DFT results

With LDA, we obtain for bismuth-I (biaxially strained by -1.5% in the (0001) plane) a theoretical band gap of 0.00 eV. Experiment gives unstrained Bi (R-3m) a smallest direct gap of 0.01 eV (0 K, L-point gap of a semimetal, indirect band overlap). With r2SCAN, we obtain for the zirconium oxide Zr8O13 [R-3] a theoretical band gap of 0.85 eV. With rev-vdW-DF2, we obtain for ScLuAl2O6 [P21/c] (at 9 GPa) a theoretical band gap of 3.01 eV. With optB88-vdW, we obtain for the potassium bismuth titanium oxide KBiTi2O6 [P4/mmm] a theoretical band gap of 1.79 eV. In the lab, K0.5Bi0.5TiO3 (alloy, P4mm) shows an optical gap of 3.01 eV (ceramic, direct, (αhν)^2 plot, UV-visible Tauc plot). With PBE, we obtain for FeO (ferrous oxide) [P4_2/mmc] (in the CuO lattice) a theoretical band gap of 0.00 eV. With r2SCAN, we obtain for BeCd4Se2Te3 [Cm] (-2% uniaxial strain along [001]) a theoretical band gap of 1.15 eV. Calculations on WTe2 (tungsten telluride) [Pa-3] with HSEsol yield a theoretical band gap of 0.00 eV. In experiments on WTe2 (6-layer polytype, Pmn21), the band gap is 0.03 eV (film, doped, 2 layers, 10 K, ARPES). With GLLB-SC, we obtain for GeSi3O8 [Pmmm] (at 15 GPa) a theoretical band gap of 7.24 eV.